Simulation summary

formula & space group & system & lab value & theory & remark & result \\
\hline
Pd$_2$AuAgSn$_4$ & P2/m & neutral gold on the tin site (AuSn) (next to 1 Ag, 2 Au and 3 Pd), pure-element reservoirs, 32-atom supercell & - & GAM & doubtful: it includes the strain energy of another functional's geometry & E$_f$ 0.6 eV \\
PtPd$_2$In & P4/mmm & - & - & TM & doubtful: it includes the strain energy of another functional's geometry & E$_{form}$ -0.5 eV/atom \\
T′-lanthanum cuprate & - & scandium incorporated on the lanthanum sublattice (ScLa), site fraction 1/10 & - & DFT (r2SCAN) & - & unit-cell parameter a 3.967 Å; c 12.52 Å; average nearest-neighbor distance at the 4-coordinate dopant site 2.066 Å; change in cell volume per atom -2.071 % \\
mercuric bromide (HgBr$_2$) & P$\bar{3}$m1 & neutral interstitial copper atom (Cu$_{\mathrm{i}}$), supercell size: 27 atoms & undoped HgBr2 (Cmc21): band gap 3.3 eV & vdW-DF & doubtful: the moment doesn't fit the electron count, so bands are partly filled on this k-mesh & computed largest gap near E$_F$ 1.064 eV; computed energy of the lowest unoccupied state relative to the highest occupied state 0.000 eV \\
Cs$_3$FeBr$_5$ & I4/mcm & gallium incorporated on the iron sublattice (GaFe), site fraction 1/4 & - & DFT (LDA) & - & net magnetic moment of the simulation cell (spin only) 11.02 μB; largest local magnetic moment (spin contribution) 3.301 μB \\
BaZn$_2$Al$_5$ (100) & Immm & 6.3 Å thick film & - & hybrid DFT (HSE06) & doubtful & electronic DOS in a window of about ±0.2 eV centered on the Fermi energy 0.382 states/eV per atom \\
VMo$_4$Ge$_3$ & C2/c & - & - & DFT (PBEsol) & - & electronic DOS in a window of about ±0.4 eV centered on the Fermi energy 0.628 states/eV per atom \\
InFeB$_2$O$_6$ & R$\bar{3}$ & lead incorporated on the indium sublattice (PbIn), site fraction 1/4 & - & vdW-DF & not the ground state; doubtful: it includes the strain energy of another functional's geometry & substitution energy E$_{sub}$ 1.8 eV \\
C54 TiSi2 & Fddd & K substituting for Ti, 6.25% K & - & HISS & - & electronic DOS in a window of about ±0.4 eV centered on the Fermi energy 0.256 states/eV per atom \\
SrPtIn$_4$ (110) & Cmcm & 13.2 Å thick film & - & DFT (r2SCAN) & - & mean nearest-neighbour (NN) spacing 2.867 Å; separation of the film's two opposite outermost atomic planes 12.21 Å; minimum interatomic distance 2.662 Å \\
LiAl$_3$Cu$_{12}$ & Im$\bar{3}$m & - & - & AM05 & - & electronic DOS in a window of about ±0.4 eV centered on the Fermi energy 0.295 states/eV per atom \\
WNi$_2$ & - & film with its surfaces parallel to the (110) planes, ~11 Å slab cut parallel to {111} of the cubic parent structure, with Co occupying the outermost Ni sites & - & DFT (PBEsol) & doubtful & total magnetic moment per atom 0.1 μ_B/atom \\
ordered SnS$_{0.5}$Se$_{1.5}$ & Pmn2$_1$ & - & - & PBEsol+D3 & doubtful & electron band mass 0.33 m0 \\
palmierite-type strontium orthovanadate & - & aluminum incorporated on the vanadium sublattice (Al$_{\mathrm{V}}$), x_Al = 25% & undoped Sr3V2O8 (R-3m): band gap 3.45 eV (powder, 295 K, UV-visible diffuse reflectance) & hybrid DFT (HSE06) & doubtful: the cell's symmetry or starting geometry may have kept it from a lower structure & computed largest gap near E$_F$ 3.171 eV; computed energy of the lowest unoccupied state relative to the highest occupied state 0.883 eV; largest local magnetic moment (spin contribution) 0.544 μB \\
FePt$_3$ & P4/mmm & aluminum incorporated on the platinum sublattice (AlPt) (site 2 of 2), site fraction 1/24 & - & PBEsol+DMFT & - & largest persistent d-electron local moment in the paramagnet 2.907 μB; largest instantaneous d-electron local moment 3.046 μB \\
Sb2Te3 & P-3m1 & - & - & HSE06+D3 & - & computed min. direct gap 0.608 eV \\